Computed values

Crystal & Symmetry & System & Theory & Remark & Average volume per atom [Å^3/atom] & measured \\
\hline
MnFe$_{4}$Pt$_{3}$ & #6 & +2% biaxial strain in the (001) plane & SevenNet-0 (machine-learned potential) & doubtful & 13.3 & - \\
Zr$_{2}$Pb$_{2}$S$_{7}$Se & #8 & at 4 GPa & MACE-MPA-0 (machine-learned potential) & - & 23.4 & - \\
Ba$_{2}$TiPbO$_{6}$ & #123 & - & DFT (PBEsol) & - & 14.1 & - \\
MgTaCu$_{4}$ & #216 & +0.75% biaxial strain in the (001) plane & DFT (PBEsol) & - & 13.6 & - \\
Ta$_{2}$Ga & #139 & - & SOGGA & - & 16.6 & - \\
V$_{5}$WRu$_{4}$ & #123 & - & PET-OMat-S (machine-learned potential) & - & 13.8 & - \\
Ga3As2Se & P-3m1 & - & vdW-DF-cx & - & 19.9 & - \\
chalcopyrite-type zinc silicon phosphide & - & - & r2SCAN meta-GGA & - & 18.9 & - \\
cinnabar (mercuric sulfide) & #154 & at 0.5 GPa & r2SCAN+D3(BJ) & - & 23.7 & HgS (P3221) at ambient pressure: volume 23.55 Å³/atom (diffraction) \\
PbNbNO$_{2}$ & #123 & - & DFT (PBEsol) & - & 13.2 & - \\
SrMg$_{4}$Ag$_{5}$ & #123 & - & HSE06 hybrid DFT & - & 20.7 & - \\
Au$_{3}$SO$_{4}$F & #215 & - & DFT (PBEsol) & - & 13.9 & - \\
Rb$_{3}$AgNa$_{2}$Li$_{2}$Te$_{4}$ & #42 & - & DFT (PBEsol) & - & 32.2 & - \\
C4Br4S3 & P-1 & - & rVV10 & - & 22.4 & - \\
Ta2Mo4C3 & C2/m & -0.8% biaxial strain in the (001) plane & DFT (PBEsol) & - & 12.6 & - \\
Y2FeCoGe4 & P1 & - & r2SCAN meta-GGA & - & 17.6 & - \\
LaOs$_{2}$Ge$_{2}$ & #139 & - & MACE-MPA-0 (machine-learned potential) & - & 19.4 & - \\
Cu$_{2}$CdSnS$_{2}$Se$_{2}$ & #42 & - & HSE06 hybrid DFT & - & 23.1 & - \\
ZrCoNi$_{2}$Al$_{4}$ & #123 & - & DFT (PBEsol) & - & 13.5 & - \\
Ni$_{13}$CoIr$_{2}$ & #123 & - & DFT (PBEsol) & - & 11.0 & - \\
C10H4N2S2 & P21/c & - & r2SCAN+D3(BJ) & - & 12.2 & volume 12.86 Å³/atom (293 K, diffraction) \\
Ag3P11 & Cm & +1% biaxial strain in the (100) plane & r2SCAN meta-GGA & - & 20.7 & unstrained Ag3P11 (Cm): volume 20.31 Å³/atom (diffraction) \\
CoNiSi$_{2}$ & #4 & +2.4% biaxial strain in the (010) plane & r2SCAN meta-GGA & - & 11.1 & - \\
Cu$_{3}$Ga$_{2}$Sb & #123 & - & AM05 & - & 15.3 & - \\
TiNb$_{3}$Co$_{7}$Cu & #160 & -4.5% uniaxial strain along [11-20] & MACE-MPA-0 (machine-learned potential) & - & 12.7 & - \\
MnCoPd2Pt8 & I4mm & - & r2SCAN meta-GGA & - & 14.9 & - \\
Ba$_{2}$ZrGeO$_{6}$ & #123 & - & DFT-LDA & - & 12.9 & - \\
BaSr3O3 & Imm2 & +0.5% biaxial strain in the (001) plane & HSE06 hybrid DFT & - & 27.8 & - \\
Sc2Pt3Pd3 & Pmmm & - & TM & - & 15.5 & - \\
Tl3SeO4F & I4/mcm & +1.2% uniaxial strain along [001] & r2SCAN meta-GGA & - & 18.8 & - \\
Zn$_{5}$SeTe$_{4}$ & #119 & - & MACE-MPA-0 (machine-learned potential) & - & 28.6 & - \\
ζ′-Au$_{5}$Sn & - & -3% biaxial strain in the (11-20) plane & DFT (PBEsol) & - & 17.6 & unstrained Au5Sn (R32): volume 17.88 Å³/atom (diffraction) \\